Simulation summary

formula & symmetry & case & functional & remark & result & measured \\
\hline
Pt$_2$Zn$_3$ & No. 194 & keeping the Pt$_2$Sn$_3$ lattice & r2SCAN & - & electronic DOS in a window of about ±0.2 eV centered on the Fermi energy 0.373 states/eV per atom & - \\
Ta$_2$O$_5$ (tantalum(V) oxide) & No. 59 & - & PBEsol & doubtful & avg. NN distance r$_{NN}$ 1.914 angstrom; minimum pair distance r$_{min}$ around Ta sites 1.881 angstrom & - \\
W$_2$S$_3$Te & No. 44 & biaxial ε$_∥$ = +1.2%, (010) plane & PBE+D3(BJ) & - & CBM effective mass 0.42 m₀ & - \\
Sc2InN3 & P-3m1 & - & HSE06 & - & calculated minimum direct band gap 3.348 eV & - \\
CdCl$_2$ (cadmium(II) chloride) & No. 166 & biaxial ε$_∥$ = -0.75%, (0001) plane & LDA & - & frequency of the lowest Γ-point optical mode (negative values denote imaginary frequencies) 136.3 cm⁻¹ & - \\
WSSe & No. 187 & biaxial ε$_∥$ = -2.4%, (0001) plane & PBE+D3(BJ) & - & out-of-plane strain normal to (0001) 0.877 % & - \\
Pb$_3$GeSn$_2$ & No. 156 & under an applied pressure of 2 GPa & PET-OMat-S (machine-learned potential) & - & atomic volume 35.7 Å3/atom & - \\
AgInO$_2$ (silver indium oxide) & No. 156 & under an applied pressure of 4 GPa & PBE & - & electronic DOS in a window of about ±0.2 eV centered on the Fermi energy 0.372 states/eV per atom; Fermi-surface average of v$_F$ 1.232 10⁵ m/s & - \\
AlBN2 & P3m1 & -2% biaxial strain in the (0001) plane & PBEsol & - & CBM effective mass 0.49 m₀ & - \\
TiTaCo$_2$Si$_2$ & No. 31 & - & AM05 & - & electronic DOS in a window of about ±0.4 eV centered on the Fermi energy 0.637 states/eV per atom & - \\
In$_4$GaAs$_2$Sb$_3$ & No. 160 & biaxial ε$_∥$ = +3%, (001) plane & PBE & - & lattice parameter a 4.650 angstrom; c 54.44 angstrom; calculated density 5.103 g cm⁻³; avg. NN distance r$_{NN}$ 2.751 angstrom; minimum first-shell coordination distance d$_{min}$ of Sb 2.708 angstrom; longest center-to-vertex distance in the Sb coordination polyhedron 2.872 angstrom & - \\
TiNb$_3$O$_8$ & No. 71 & - & PW91 & - & electronic DOS in a window of about ±0.4 eV centered on the Fermi energy 0.434 states/eV per atom & - \\
Mn3Ag2Cu5 & P4/mmm & - & rSCAN & - & net spin moment 1.17 μB/atom & - \\
SnO (stannous oxide) & No. 225 & - & PET-OMat-S (machine-learned potential) & - & bulk modulus B$_0$ 100 GPa & SnO (P4/nmm): bulk modulus 35 GPa (powder, energy-dispersive X-ray diffraction under pressure) \\
Pb$_2$ZrNbO$_6$ & No. 107 & - & SevenNet-l3i5 (machine-learned potential) & - & frequency of the lowest Γ-point optical mode (negative values denote imaginary frequencies) -39.01 cm⁻¹ & - \\
ZnCdAl$_4$O$_8$ & No. 216 & - & LDA & - & CBM effective mass 0.33 m₀ & - \\